Simulation summary

HSE06@PBE predicts that a sheet of Sb2STe2 in R3m (2 layers) (remark: doubtful) has an EA of 5.16 eV. optB88-vdW gives a (100)-oriented kesterite Ag₂ZnSiSe₄ surface (t_film = 15.0 Å) an EA of 4.77 eV. PBE gives a (11-20)-oriented InGaPAs surface in P3m1, #156 (t_film = 8.1 Å) an EA of 3.74 eV. HSE06@PBE gives a nanosheet of B₄C₂SeS (remark: doubtful) an EA of 2.79 eV. HSE06@PBE predicts that a nanosheet of ordered Hf₀.₇₅Zr₀.₂₅Se₂ in P-3m1, #164 (2-layer stack) has an EA of 4.74 eV. PBEsol gives a (001)-oriented CdCl₂ surface in Pnnm, #58 (t_film = 9.7 Å) an EA of 4.89 eV. PBE+D3 gives a (11-20)-oriented CdHgSeTe surface in R3m, #160 (t_film = 8.9 Å) an EA of 4.14 eV. optB86b-vdW gives a (001)-oriented c-Si surface (hydrogen-terminated film, 13.7 Å thick) an EA of 4.01 eV. PBEsol gives the (110) surface of TiSnS4 in Imma (5.1 Å film) an EA of 5.58 eV. LDA predicts that a nanosheet of In₅GaSe₆ in Cm, #8 (2-layer stack) (remark: doubtful) has an EA of 4.61 eV. r2SCAN gives a (110)-oriented InGaS₃ surface in C2/m, #12 (t_film = 11.0 Å) an EA of 5.25 eV. PBE0@PBE gives the (010) surface of Mg3CdO4 in C2/m (7.7 Å film) an EA of 3.19 eV. r²SCAN+rVV10 gives a nanosheet of gray As (1 layer thick) an EA of 3.74 eV. PBEsol gives the (110) surface of AlSb in F-43m (4.4 Å film) an EA of 3.77 eV. When it is measured, the electron affinity is 3.6 eV (single crystal, (110) face, 300 K). PBEsol gives a nanosheet of ordered GeI₁.₂₅Br₀.₇₅ (remark: doubtful) an EA of 3.90 eV. HSEsol gives a (11-20)-oriented NaYbS₂ surface in R-3m, #166 (t_film = 5.9 Å) (remark: 4f levels left out) an EA of 2.50 eV. PBE predicts that a (100)-oriented ZnSiO₃ surface in C2/m, #12 (t_film = 11.8 Å) has an EA of 4.96 eV. PW91 predicts that a nanosheet of alpha-GeSe (3-layer stack) has an EA of 3.66 eV. In experiments on GeSe (Pnma), the electron affinity is 4.27 eV (ionisation energy less the band gap). PBE predicts that a (110)-oriented film of InAs (film thickness ~11 Å) has an EA of 4.27 eV. LDA predicts that a nanosheet of ordered GeS₀.₅Se₀.₅ has an EA of 3.57 eV. PBE gives a nanosheet of Bi₂Sb₄Se₃Te₆ an EA of 4.46 eV. r²SCAN+D3(BJ) predicts that a nanosheet of ordered Al₀.₂₅In₀.₇₅Se in P1, #1 (4-layer stack) (remark: doubtful) has an EA of 3.89 eV. PBE gives a (11-20)-oriented Al₄PAs₂Sb surface in R3m, #160 (t_film = 8.2 Å) an EA of 4.20 eV. PBEsol predicts that a (11-20)-oriented ordered Cd₀.₅Zn₀.₅S surface in P3m1, #156 (t_film = 7.9 Å) has an EA of 4.05 eV. LDA gives a sheet of VReSe2S2 (remark: doubtful) an EA of 4.41 eV. LDA gives a nanosheet of SnBiSbTe₄ in R3m, #160 (1 layer thick) an EA of 4.57 eV. PBE gives a (001)-oriented rocksalt NaCl surface in Fm-3m, #225 (t_film = 8.4 Å) an EA of 1.63 eV. Experimentally, NaCl (rock salt, Fm-3m) has an electron affinity of 0.5 eV (single crystal, from lowering of Na work function at Na colloids in NaCl, photoconductivity versus photoemission threshold). optB86b-vdW gives a nanosheet of ZrSnS₄ in P2/m, #10 (1 layer thick) an EA of 6.40 eV. r2SCAN gives the (11-20) surface of Sc3AlN4 in R-3m (6.2 Å film) an EA of 2.29 eV. PBE gives the (10-10) surface of cinnabar CdTe in P3121 (5.2 Å film) an EA of 4.07 eV. As measured, CdTe (zinc blende, F-43m) has an electron affinity of 4.28 eV (300 K). HSE06@PBE gives a nanosheet of Sb₂S₃ in C2/m, #12 (1 layer thick) an EA of 4.51 eV. LDA gives a (100)-oriented Mg₅CdO₆ surface in C2/m, #12 (t_film = 13.9 Å) an EA of 3.82 eV.